DFT results

| formula | space group | system | measured | method | remark | result |
|---|---|---|---|---|---|---|
| ordered In<sub>2.5</sub>Al<sub>0.5</sub>N<sub>2</sub>As | P3m1, No. 156 | - | - | PET-OMAD-S (machine-learned potential) | without LO-TO splitting | highest zone-center phonon frequency 696 cm⁻¹ |
| Mg<sub>3</sub>FeO<sub>4</sub> | Cmmm, No. 65 | - | - | r²SCAN+rVV10 | not the ground state | volume 9.4 Å³ per atom |
| Y<sub>3</sub>Sc<sub>2</sub>GaN<sub>6</sub> | Pmm2, No. 25 | - | - | MACE-MPA-0 (machine-learned potential) | without LO-TO splitting | highest zone-center phonon frequency 582 cm⁻¹ |
| Ba4TiRuO8 | Cmmm | -0.5% uniaxial strain along [010] | - | DFT-r2SCAN | - | net magnetic moment 0.14 μB per atom |
| TiCuB | P-3m1, No. 164 | - | - | RPA@r²SCAN | - | formation energy -0.43 eV per atom |
| BaCu4Se3 | Cmcm | -1.5% biaxial strain in the (100) plane | - | SevenNet-0 (machine-learned potential) | - | volume 20.1 Å³ per atom |
| Hf<sub>5</sub>AlC<sub>2</sub> | P-6m2, No. 187 | - | - | PET-OMat-S (machine-learned potential) | - | elastic constant C44 63.29 GPa; Poisson's ratio (Hill average) 0.244; longitudinal speed of sound in a polycrystal 4.513 km/s; transverse speed of sound in a polycrystal 2.624 km/s; elastic Debye temperature 334.9 K |
| Ga5Al3PSb7 | Pmm2 | - | - | r²SCAN50 | - | calculated smallest direct gap 2.979 eV |
| Co<sub>5</sub>Al | P-62m, No. 189 | biaxially strained by +2% in the (0001) plane | - | PBEsol+DMFT | - | largest lasting moment of a d shell in the paramagnet 0.642 μB; largest instantaneous moment of a d shell 1.552 μB; mass enhancement of the quasiparticles 2.004 |
| Y<sub>2</sub>Mn<sub>3</sub>CoGa<sub>4</sub> | P-4m2, No. 115 | using the Y<sub>2</sub>Mn<sub>3</sub>CoSi<sub>4</sub> cell parameters | - | DFT-r2SCAN | - | calculated band gap 0.00 eV |
| PdSiS | Pca2<sub>1</sub>, No. 29 | - | - | DFT-HSE06 | - | calculated smallest direct gap 1.267 eV |
| Eu<sub>2</sub>In<sub>6</sub>Cd | P-3m1, No. 164 | - | - | DFT-PBEsol | - | density 7.928 g/cm³; mean distance to the nearest neighbour 3.005 Å; lattice constant a 6.463 Å; lattice constant c 6.399 Å; mean distance from the Eu site to its 18 nearest neighbours 3.694 Å |
| ordered Mg<sub>1.5</sub>Hg<sub>0.5</sub>Ag | P4/mmm, No. 123 | - | - | DFT-HSE06 | - | calculated band gap 0.00 eV |
| AgInTe2 | P3m1 | - | AgInTe2 (I-42d): highest zone-centre phonon = 168 cm⁻¹ (far-infrared reflectivity) | DFT-PBEsol | without LO-TO splitting | highest zone-center phonon frequency 180 cm⁻¹ |
| rhombohedral Al<sub>4</sub>C<sub>3</sub> | R-3m, No. 166 | +2.25% shear, axes [0001] and [11-20] | - | SOGGA | doubtful | mean electron effective mass 0.34 electron masses |
| TaO<sub>2</sub> | I4<sub>1</sub>/amd, No. 141 | - | - | DFT-r2SCAN | - | density of states within about 0.2 eV of the Fermi level 0.214 states/eV per atom; energy relative to the rutile structure 27.76 meV/atom |
| AuCu2GaS4 | I-42m | -2% biaxial strain in the (001) plane | - | DFT-r2SCAN | - | strain normal to the (001) plane 3.006 % |
| Ag<sub>2</sub>HgSiS<sub>3</sub>Te | Cm, No. 8 | biaxially strained by -2% in the (010) plane | - | DFT-r2SCAN | - | calculated smallest direct gap 0.766 eV |
| Ca<sub>2</sub>SnO<sub>4</sub> | I4/mmm, No. 139 | - | - | RPA@r²SCAN | - | formation energy -2.62 eV per atom |
| ordered Mg<sub>0.5</sub>Zn<sub>0.5</sub>Pt<sub>3</sub> | Fm-3m, No. 225 | biaxially strained by -1.6% in the (111) plane | - | DFT-PBEsol | - | density of states within about 0.2 eV of the Fermi level 0.844 states/eV per atom; energy relative to the unstrained cell 10.80 meV/atom; mean in-plane stress, positive in tension -7.663 GPa |
| Sb2Se2Te | R3m | +1.5% shear strain between [11-20] and [1-100] | - | rev-vdW-DF2 | - | energy relative to the unstrained cell 0.625 meV/atom; shear stress 0.463 GPa |
| C<sub>2</sub>H<sub>8</sub>IN | C2/m, No. 12 | P = 3 GPa | - | HSE06+D3(BJ) | doubtful | hole mass (harmonic mean over directions) 2.575 m_e |
| Ce<sub>2</sub>Au<sub>2</sub>O<sub>2</sub>TeS | Imma, No. 74 | - | - | r²SCAN+SOC | - | density of states within about 0.4 eV of the Fermi level 0.845 states/eV per atom; largest spin moment on one atom 0.548 μB; largest orbital moment on one atom, in size 0.107 μB |
| YInAl<sub>2</sub>O<sub>6</sub> | Cm, No. 8 | - | - | DFT-PBEsol | - | mean electron effective mass 0.32 electron masses |
| LaY<sub>2</sub>Co<sub>4</sub>Ga<sub>2</sub> | C2/m, No. 12 | uniaxially strained by +1.5% along [001] | - | PBEsol+DMFT | - | calculated band gap 0.00 eV |
| Cd<sub>5</sub>ZnS<sub>3</sub>Se<sub>3</sub> | P3m1, No. 156 | biaxially strained by -1.5% in the (10-10) plane | - | DFT-r2SCAN | - | calculated smallest direct gap 1.165 eV |
| CdAg<sub>3</sub> | P6<sub>3</sub>/mmc, No. 194 | biaxially strained by +1.5% in the (0001) plane | - | vdW-DF | - | calculated band gap 0.00 eV |
| Mo<sub>2</sub>CrPtN | P4/mmm, No. 123 | - | - | DFT-PBEsol | - | formation energy -0.38 eV per atom |
| Y<sub>2</sub>RuZnC | P4/mmm, No. 123 | - | - | DFT-PBEsol | - | lowest optical phonon at the zone centre (negative if imaginary) 46.54 cm⁻¹ |
| ordered Zr<sub>0.5</sub>Ti<sub>0.5</sub>SnSe | P4mm, No. 99 | - | - | revTPSS | - | density of states within about 0.2 eV of the Fermi level 0.388 states/eV per atom |
| Pt<sub>2</sub>Cu<sub>7</sub> | Immm, No. 71 | - | - | HSEsol | - | volume 12.4 Å³ per atom |
| Pt<sub>5</sub>CuP | P4/mmm, No. 123 | - | - | LAK | doubtful: it includes the strain energy of another functional's geometry | formation energy -0.29 eV per atom |